DFT results

- AlB2P2As in Imm2: N12 (remark: without LO-TO splitting) highest-frequency Γ mode without LO–TO splitting 705 1/cm
- Au2ZrSr in P4/mmm: r²SCAN (remark: without LO-TO splitting) highest-frequency Γ mode without LO–TO splitting 154 1/cm
- Al3Ir2Mg in P4/mmm: MACE-MPA-0 (machine-learned potential) (remark: without LO-TO splitting) highest-frequency Γ mode without LO–TO splitting 342 1/cm
- HgCd2LaSi in I4mm: PET-OMat-S (machine-learned potential) (remark: without LO-TO splitting) highest-frequency Γ mode without LO–TO splitting 289 1/cm
- ZnIr2V in P4/mmm, +2% biaxial strain in the (001) plane, other dimensions held: PET-OMat-S (machine-learned potential) (remark: without LO-TO splitting) highest-frequency Γ mode without LO–TO splitting 258 1/cm
- PbMgP2O8 in C2/m: GGA-PBEsol (remark: without LO-TO splitting) highest-frequency Γ mode without LO–TO splitting 1204 1/cm
- ScLaPt2Al2 in P-3m1: MACE-MPA-0 (machine-learned potential) (remark: without LO-TO splitting) highest-frequency Γ mode without LO–TO splitting 299 1/cm
- TiSiC2 in P3m1, at 3 GPa: GGA-PBEsol (remark: without LO-TO splitting) highest-frequency Γ mode without LO–TO splitting 731 1/cm
- CuPdLa2Ge2 in P-6m2, +2.4% uniaxial strain along [1-100], other dimensions held: r²SCAN (remark: without LO-TO splitting) highest-frequency Γ mode without LO–TO splitting 213 1/cm
- VBaO2H in P4/mmm: r²SCAN (remark: without LO-TO splitting) highest-frequency Γ mode without LO–TO splitting 990 1/cm
- AuAgCs2Te2 in P-6m2: PET-OMat-S+D3(BJ) (machine-learned potential) (remark: without LO-TO splitting) highest-frequency Γ mode without LO–TO splitting 141 1/cm
- InZnZrHf in I4/mmm: PET-MAD-S 1.6 (machine-learned potential) (remark: without LO-TO splitting) highest-frequency Γ mode without LO–TO splitting 204 1/cm
- Au2CaTe2 in P-3m1: rev-vdW-DF2 (remark: without LO-TO splitting) highest-frequency Γ mode without LO–TO splitting 178 1/cm
- B2Al4AsSb5 in P3m1: r²SCAN (remark: without LO-TO splitting) highest-frequency Γ mode without LO–TO splitting 545 1/cm
- TiZnNi6 in Cmmm, on the lattice of ZrTiNi6: r²SCAN (remark: without LO-TO splitting) highest-frequency Γ mode without LO–TO splitting 234 1/cm
- Te2Se in P6_3mc, at 3 GPa: BEEF-vdW (remark: without LO-TO splitting) highest-frequency Γ mode without LO–TO splitting 199 1/cm
- zinc-blende gallium antimonide in F-43m: GGA-PBEsol (remark: without LO-TO splitting) highest-frequency Γ mode without LO–TO splitting 220 1/cm; vs experiment: highest zone-centre phonon 225.6 cm⁻¹ (zinc blende, Raman scattering)
- CdBeO2 in I-42d: r2SCAN+D3(BJ)-ATM (remark: without LO-TO splitting) highest-frequency Γ mode without LO–TO splitting 710 1/cm
- MgK2RbCsAs2 in R3m: MACE-MPA-0 (machine-learned potential) (remark: without LO-TO splitting) highest-frequency Γ mode without LO–TO splitting 370 1/cm
- ScMgSe2 in R-3m: PET-OMat-S (machine-learned potential) (remark: without LO-TO splitting) highest-frequency Γ mode without LO–TO splitting 277 1/cm
- PtNb in P4/mmm, on the lattice of NbRh: PET-OMat-S (machine-learned potential) (remark: without LO-TO splitting) highest-frequency Γ mode without LO–TO splitting 211 1/cm
- Ag2Au3 in C2/m, at 4 GPa: r²SCAN (remark: without LO-TO splitting) highest-frequency Γ mode without LO–TO splitting 161 1/cm
- Hf2Mg2AsP3 in Pm, at 6 GPa: MACE-MPA-0 (machine-learned potential) (remark: without LO-TO splitting) highest-frequency Γ mode without LO–TO splitting 333 1/cm
- TaScSr2O6 in R-3: GGA-PBEsol (remark: without LO-TO splitting) highest-frequency Γ mode without LO–TO splitting 826 1/cm